We ran PBE+D3(BJ) on CsLiCu2Cl6 in I-4m2 (at 1.5 GPa) and found that its electronic DOS in a window of about ±0.2 eV centered on the Fermi energy is 0.188 states/eV per atom.
When HfNi2Si2 in I4/mmm (+2% uniaxial strain along [001]) is calculated with r2SCAN, the electronic DOS in a window of about ±0.2 eV centered on the Fermi energy is 0.526 states/eV per atom.
When the Nb-W-Al compound NbWAl6 in P4/mmm (under an applied pressure of 8 GPa) is calculated with r2SCAN, the electronic DOS in a window of about ±0.2 eV centered on the Fermi energy is 0.369 states/eV per atom.
When Sb2AlNP2 in P3m1 is calculated with PBE, the electronic DOS in a window of about ±0.2 eV centered on the Fermi energy is 0.275 states/eV per atom, the C11 is 93.00 GPa, the C12 is 63.40 GPa, the C13 is 9.42 GPa, the C33 is 22.47 GPa and the C44 is -8.63 GPa.
We ran PBEsol on Ni2NF in R3m and found that its average volume per atom is 11.0 Å3/atom.
When ordered Ta0.5Nb0.5 in Cmmm ([010], [001] shear strain component = +2.25%) is calculated with PBEsol, the electronic DOS in a window of about ±0.2 eV centered on the Fermi energy is 1.384 states/eV per atom, the Fermi velocity averaged over the Fermi surface is 5.409 10⁵ m/s, the strain energy per atom is 1.499 meV/atom and the τ_shear is 1.335 GPa.
When EuLi2Si6O14 in C2 is calculated with PBE+U, the net magnetization is 0.30 μ_B/atom.
We ran r2SCAN on the barium lead zirconium oxide Ba4PbZr5O15 in P4/mmm and found that its crystal density is 6.524 g/cm³, its mean NN distance is 2.269 Å, its length of lattice vector a is 4.198 Å, its c-axis lattice parameter is 20.98 Å and its mean Zr-site bond distance (CN = 6) is 2.099 Å.
When In3PAs2 in I-4m2 is calculated with LDA, the average volume per atom is 26.4 Å3/atom.
When the Mo-Re-Fe compound Mo4Re2Fe7 in R-3m is calculated with PBE, the length of lattice vector a is 4.735 Å and the c-axis lattice parameter is 25.59 Å.
When AgCuIn in Imma is calculated with MACE-MPA-0 (machine-learned potential), the E_f is 0.05 eV/atom.
When In2O3 in Pnma is calculated with HSE06@PBE, the computed Eg (direct) is 0.601 eV. In the lab, In2O3 (cubic, Ia-3) shows a band gap of 2.8 eV (direct).
We ran PBE on Sn2SbTaO6 in I4/m and found that its average volume per atom is 14.7 Å3/atom.
We ran AM05 on the sodium oxide NaO in P4/mmm and found that its average volume per atom is 10.9 Å3/atom. In the lab, NaO (P-62m) shows a volume of 12.40 Å³/atom (diffraction).
We ran SevenNet-l3i5 (machine-learned potential) on BaPbZrSnO6 in Pmm2 and found that its average volume per atom is 14.9 Å3/atom.
When the rhenium molybdenum tungsten selenide ReMoWSe9 in P3m1 is calculated with r2SCAN, the average volume per atom is 31.0 Å3/atom.